Computed values

[PBEsol] WMoRhAg (Pmmm): lowest ω_opt(Γ) (< 0 if imaginary) = 85.26 cm⁻¹
[SCAN] TiTaGaC (P3̄m1), on the lattice of HfTaGaC: density of states within about 0.2 eV of the Fermi energy = 0.319 states/eV per atom
[MACE-MPA-0 (machine-learned potential)] ordered Ta₀.₅Nb₀.₅WMo₄ (P1̄): lowest ω_opt(Γ) (< 0 if imaginary) = 122.1 cm⁻¹
[PBEsol] NiPt (R3̄m): theoretical Eg = 0.0 eV; vs experiment: Pt0.5Ni0.5 (alloy, disordered fcc, Fm-3m): band gap = 0 eV (a metal, no gap)
[r2SCAN] Mo2Pt3Ag3 (Amm2): ΔEf = 0.2 eV atom⁻¹
[PBEsol] IrTaO₄ (I4₁md): θD^el = 428.7 K
[HSE06] SrRuP (P4/nmm): ΔEf = -1.0 eV atom⁻¹
[mBJ] CsKPdH₂ (I4mm): theoretical Eg = 1.7 eV
[r2SCAN] LaLu₄AgS₈ (R3m): ΔEf = -2.1 eV atom⁻¹
[PBEsol] calcium trisulfide (CaS₃) (P4̄2₁m): elastic constant C33 = 98.09 GPa, elastic constant C44 = 24.74 GPa, Γ-point frequency of the computational cell's topmost phonon branch = 446.9 cm⁻¹, VRH Poisson's ratio = 0.252, isotropic aggregate VP = 5.605 km s⁻¹, isotropic aggregate VS = 3.228 km s⁻¹
[HISS] InTeS (Cmcm), at 3 GPa: cell volume per atom = 25 Å³ per atom
[SevenNet-l3i5 (machine-learned potential)] D019 Ni₃Sn, -1.6% biaxial strain in the (10-10) plane: cell volume per atom = 13 Å³ per atom; vs experiment: unstrained Ni3Sn (P63/mmc): volume = 12.89 Å³/atom (diffraction)
[MACE-MPA-0 (machine-learned potential)] barium orthovanadate (Ba₃V₂O₈) (R3̄m), at 8 GPa: cell volume per atom = 15 Å³ per atom; vs experiment: Ba3V2O8 (R-3m) at ambient pressure: volume = 15.79 Å³/atom (diffraction)
[r2SCAN] PdCu₄ (I4/m), +1.5% uniaxial strain along [001]: cell volume per atom = 12 Å³ per atom; vs experiment: unstrained PdCu4 (P42/m): volume = 12.44 Å³/atom (diffraction)
[r2SCAN] Mg₂Pb₃S₃Se₂ (R3̄m), -2% biaxial strain in the (10-10) plane: lowest ω_opt(Γ) (< 0 if imaginary) = 34.84 cm⁻¹
[PET-OMat-S (machine-learned potential)] LaCo₂SiGe (I4mm): ΔEf = -0.7 eV atom⁻¹
[PET-OMAD-S (machine-learned potential)] ZrTi₂Os₃ (P3̄m1): ΔEf = -0.6 eV atom⁻¹
[r2SCAN+D3(BJ)] MgSc₂SiO₆ (R3̄): cell volume per atom = 10 Å³ per atom
[GW (G0W0 from HSE06)] Na₂LiO₃ (Cm): theoretical Eg^dir = 5.444 eV
[optB86b-vdW] TiPt (P2₁/m): theoretical Eg = 0.0 eV
[PET-OMat-S (machine-learned potential)] IrAsO₄ (I4₁md) (remark: without LO-TO splitting): highest optical phonon frequency at Γ = 732 cm⁻¹
[HSE06] ordered Mg₀.₅Zn₀.₅La (P4/mmm): cell volume per atom = 29 Å³ per atom
[MACE-MPA-0 (machine-learned potential)] C11b Cr2Al (I4/mmm): lowest ω_opt(Γ) (< 0 if imaginary) = 173.9 cm⁻¹
[SevenNet-0 (machine-learned potential)] GaAl₅SbAs₅ (P3m1): cell volume per atom = 25 Å³ per atom